DFT results

At the PET-OMAD-S (machine-learned potential) level, K2CdBr2Cl2 (C2/m, #12) (remark: doubtful: the cell and its end members may not have kept one structure) shows an E_mix (ref. K2CdBr4 and K2CdCl4, both C2/m) of 3.109 meV/atom.

At the r²SCAN level, cobalt monosilicide (Pnma, #62) (+0.5% uniaxial deformation along [010]) (remark: without LO-TO splitting) shows a highest optical phonon frequency at Γ of 465 1/cm. In the lab, unstrained CoSi (B20 cubic, P213) shows a highest zone-centre phonon of 423.4 cm⁻¹ (single crystal, 40 K, inelastic neutron scattering).

At the r²SCAN level, Y2TiInN (P4/mmm) (on the lattice of Y2HfInN) shows a net spin moment of 0.34 μB/atom.

According to r²SCAN, VInSbF6 (P3, #143) (remark: doubtful: two programs disagree under PBEsol) has a c of 5.583 Å.

According to PBEsol, CdSc4C2S (P-6m2, #187) (lattice fixed to that of MgSc4C2S) (remark: doubtful) has a ρph(300 K) along c of 658.0 μΩ-cm.

According to r²SCAN, Sr2AuBiO6 (C2/m, #12) ((010) in-plane biaxial strain of -0.8%) has a lowest Γ-point phonon frequency excluding acoustic modes (imaginary reported as negative) of 78.64 1/cm, an orientationally averaged electronic relative permittivity εr,∞ of 4.960 and a mean long-wavelength refractive index of 2.227.

At the HSEsol level, LaHfAs (P4/nmm) shows an incompressibility of 90 GPa.

According to WC, Ti2TaNbCu8 (C2/m, #12) ((010) in-plane biaxial strain of +2%) has a DOS within ~0.4 eV of EF of 0.454 states/eV per atom.

At the PET-OMAD-S (machine-learned potential) level, LuNbGe4 (Amm2, #38) shows a ΔEf of -0.49 eV atom⁻¹.

According to revM06, ordered Mg0.4Zn0.6O (R3m, #160) has a calculated energy gap of 5.00 eV. As measured, Mg0.4Zn0.6O (alloy, wurtzite, P63mc) has an optical gap of 4.35 eV (film, 298 K, direct-gap plot, excitonic edge, barrier layer, optical transmittance).

According to PBEsol, HfCuCd (P4/nmm, #129) has an average volume per atom of 18.2 Å³/atom.

According to r²SCAN, L10 NiPt (P4/mmm) has a lattice parameter along the a axis of 2.708 Å, a c of 3.575 Å, a crystallographic density Dx of 16.07 g cm⁻³, a ⟨dNN⟩ of 2.620 Å and an average distance between Ni and its 12 nearest neighbours of 2.649 Å.

According to HISS, Cu4TiTe2S2 (Fmm2) has an average volume per atom of 20.9 Å³/atom.

According to SCAN0, Li2BiSbSe4 (P2/m, #10) has a calculated Eg (direct) of 2.011 eV.

At the HSE06 level, ScZrPd6 (P4/mmm, #123) (remark: doubtful: it includes the strain energy of another functional's geometry) shows a ΔEf of -1.05 eV atom⁻¹.

At the LDA level, L12 NbRu3 (Pm-3m, #221) (+2% [001] uniaxial strain, lateral dimensions fixed) shows a calculated energy gap of 0.00 eV. In the lab, unstrained NbRu3 (phase not stated) shows a band gap of 0 eV (a metal, no gap).